Crystal, Space group, System, expt., Theory, Remark, Energy of formation [eV/atom]
Ti2CdAu intermetallic, "P21/m, monoclinic", (4+4) SL, -, MACE-MPA-0 (machine-learned potential), -, -0.20
AgLaPdPtAl2, P2/m, 1 + 1 superlattice, -, r²SCAN+SOC, -, -0.82
Al3Ga3N3P2As, "Pm, monoclinic", (1+1) SL, -, MS-PBEl, doubtful: it includes the strain energy of another functional's geometry, -0.46
Ti2Cu3, P4/nmm, -, formation enthalpy = -46.8 kJ/mol (calorimetry), DFT-LDA, doubtful: it includes the strain energy of another functional's geometry, -0.12
Cu5Pt5InPb intermetallic, "Pmmm, orthorhombic", (1+1) SL, -, MACE-MPA-0 (machine-learned potential), -, -0.15
Ba2CuAgSb2, P-3m1, 2 + 2 superlattice, -, PET-OMat-S (machine-learned potential), -, -0.71
LaScAg2Cd2P4, P3m1, 1 + 1 superlattice, -, r2SCAN meta-GGA, -, -0.72
NbWIr6 intermetallic, "P-6m2, hexagonal", (1+1) SL, -, DFT-LDA, doubtful: it includes the strain energy of another functional's geometry, -0.49
chalcopyrite AgAlS2, "I-42d, tetragonal", -, -, HSE06 hybrid DFT, -, -0.89
calcium cadmium phosphide (CaCdP), "C2/m, monoclinic", -, -, HSE06 hybrid DFT, -, -0.76
TiCo2CuAlGa, "Pmc21, orthorhombic", (2+2) SL, -, r2SCAN meta-GGA, -, -0.31
AlB2, P6/mmm, -, formation enthalpy = -66.94 kJ/mol (298 K), OFR2, -, -0.02
CdPbAsP, P-4, 2 + 2 superlattice, -, GGA-PBEsol, -, 0.10
Mn3Co intermetallic, "P-6m2, hexagonal", -, -, MACE-MPA-0 (machine-learned potential), -, -0.03
Fe6SiGe, "P-4m2, tetragonal", (2+2) SL, -, GGA-PBEsol, -, -0.22
Ag2SnAsSe4, "P1, triclinic", -, -, HSE06 hybrid DFT, doubtful: it includes the strain energy of another functional's geometry, -0.18
chromium molybdenum arsenide (CrMoAs4), "P-6m2, hexagonal", (1+1) SL, -, r2SCAN meta-GGA, -, -0.07
Ba2Sr2Pt2AuZn, "P-6m2, hexagonal", (2+2) SL, -, r²SCAN+SOC, doubtful: it includes the strain energy of another functional's geometry, -0.63
MgLa2CN, Cmme, 2 + 2 superlattice, -, PET-OMAD-S (machine-learned potential), -, -0.42
platinum indium gallium silicide (Pt2InGaSi2), "P-4m2, tetragonal", (1+1) SL, -, GGA-PBEsol, -, -0.53
TaVPd intermetallic, "P21/m, monoclinic", (2+2) SL, -, AM05, doubtful: it includes the strain energy of another functional's geometry, -0.19
yttrium gallium silicide (YGaSi2), "P4/mmm, tetragonal", -, -, GGA-PBEsol, -, -0.40
CsKAu2Cl8, C2, 1 + 1 superlattice, -, AM05, doubtful: it includes the strain energy of another functional's geometry, -0.96
silver gallium sulfide (AgGaS2), "P-4m2, tetragonal", -, "AgGaS2 (I-42d): formation enthalpy = -302.8 kJ/mol (298 K, EMF)", HSE06 hybrid DFT, -, -0.61
SnGeTe2, -, 2D slab, -, GGA-PBEsol, doubtful: it includes the strain energy of another functional's geometry, -0.04
barium calcium indium antimonide (Ba2CaIn2Sb4), "C2/m, monoclinic", -, -, r2SCAN meta-GGA, -, -0.90
calcium lanthanum copper germanide (CaLaCu2Ge4), "Amm2, orthorhombic", -, -, PET-OMat-S (machine-learned potential), -, -0.53
K6OS2, "P-3m1, trigonal", -, -, MACE-MPA-0 (machine-learned potential), -, -1.03
Ga2S2Te, "I41md, tetragonal", -, -, HSE06 hybrid DFT, -, -0.68
CoCu2 intermetallic, "Cmcm, orthorhombic", -, -, HSE06 hybrid DFT, doubtful: it includes the strain energy of another functional's geometry, 0.09
La2ScGaC, P4/mmm, -, -, PET-OMAD-S (machine-learned potential), -, -0.30
Ti2Fe2Ir2AlGa, "P-4m2, tetragonal", (2+2) SL, -, r2SCAN meta-GGA, -, -0.72